crystal, space group, case, experiment, theory, remark, result
fluorine substituting for oxygen in amorphous gallium zinc oxide with Ga:Zn = 2:1, -, "O position with first-shell Ga at 1.85, 1.90, 1.90 Å in the undefected host, EF at the CB minimum, (1/2)F2 and (1/2)O2 as energy references", -, DD-PBE0, a learned potential made the glass; not checked against measurements; one site in one model, defect formation energy E^f[X^q] for q = +1 0.70 eV; defect formation energy E^f[X^q] for q = -1 -0.20 eV
hexagonal La2O3, P-3m1, "C on La's site, in its lowest form at each charge", -, DD-r2SCAN, the same atoms are lower as another defect; the supercell may bias an open shell's anisotropy; not checked against measurements, "sensitivity of the defect formation energy to biaxial tensile strain in the (001) plane, charge state -3, electron chemical potential at the VBM -228 meV/%; minimum ∂E_form/∂ε over orientations, uniaxial tension along [100] with lateral relaxation, charge state -3, Fermi level at Ev -86 meV/%; max. dE_f/dε over orientations (uniaxial stress ∥ [100], tensile ε > 0, q = -3, EF = E_VBM) -9 meV/%"
vanadium aluminium carbide MAX phase, "P63/mmc, #194", -, "a = 2.91, c = 13.14 Å (powder, XRD)", DFT (r2SCAN), -, a-axis length 2.8852 angstrom; c 13.1186 angstrom
monoclinic zirconium(IV) oxide, -, "C-on-O substitution, charge +3, spin 1/2, on the O site with 3 Zr at a mean 2.09 Å, about C1 symmetry, nucleus: O with 1 C at 1.39 Å and 3 Zr at 2.21 to 2.65 Å, 1.39 Å from the atom with the most spin", -, hybrid DFT (HSE06), -, a_iso(¹⁷O) -10.5 MHz; ¹⁷O dipolar hyperfine coupling T (A∥ = a_iso + 2T) -15.0 MHz; oxygen-17 quadrupole coupling constant (QCC) -7.78 MHz; ηQ 0.66; Voronoi atomic spin population ρ 0.095 electrons; s-projected spin magnetization within the atom's PAW sphere 0.002 electrons
Pca2₁ ZrO2 with an uncompensated oxygen-vacancy concentration of 3.12% of the O sublattice, -, "film orientation: (111), biaxial strain: +2%, cell: Zr32O62, single domain, long axis: 1, polarization direction (fluorite reference): 3", -, DFT (PBEsol), not checked against measurements, elastic stiffness C11 304 GPa; elastic stiffness C22 342 GPa; elastic stiffness C33 323 GPa; elastic stiffness C23 107 GPa; elastic stiffness C13 86 GPa; elastic stiffness C12 114 GPa
isolated neutral Br–Ru atom pair, -, "lowest-energy state found, with respect to the isolated atoms", -, scalar-relativistic MP2, not checked against measurements, interaction energy ΔE_int at 0.45 Å 3226.0 eV; interaction energy ΔE_int at 0.5 Å 2294.3 eV; interaction energy ΔE_int at 0.6 Å 1238.7 eV; interaction energy ΔE_int at 0.7 Å 730.3 eV; interaction energy ΔE_int at 0.8 Å 452.8 eV; interaction energy ΔE_int at 0.9 Å 285.1 eV
amorphous Ta2O5 surface with an OH density of 4.7 nm⁻², -, "reaction O-H* + HfCp(OMe)3 → O-Hf(C5H5)(OMe)2* + MeOH (HfCp(OMe)3 = (cyclopentadienyl)trimethoxohafnium), lateral cell area: 1.27 nm²", -, HSE06-D3(BJ)//r2SCAN+rVV10, not checked against measurements; one patch of a glass that a learned potential made; the slab has a lower form, E(adsorbed products) − E(separated reactants) -2.11 eV; reaction energy between isolated reactants and isolated products -1.07 eV; gaseous product desorption energy 1.04 eV
"hydroxylated (101) surface of α-cristobalite SiO2, 4.9 OH nm⁻², all single silanols", -, "reaction Si-O-H* + HfCl4 → Si-O-HfCl3* + HCl (next cycle's ligand exchange; following O-H* + SiCl4 → O-SiCl3* + HCl and then O-SiCl3* + H2O → O-SiCl2(OH)* + HCl and then O-SiCl2(OH)* + H2O → O-SiCl(OH)2* + HCl and then O-SiCl(OH)2* + H2O → O-Si(OH)3* + HCl; the grafted Si is bonded to one O of the surface), 1.63 nm² slab cell", -, r2SCAN+rVV10, -, interatomic distance of the newly created Hf-O bond in the reaction product 1.90 angstrom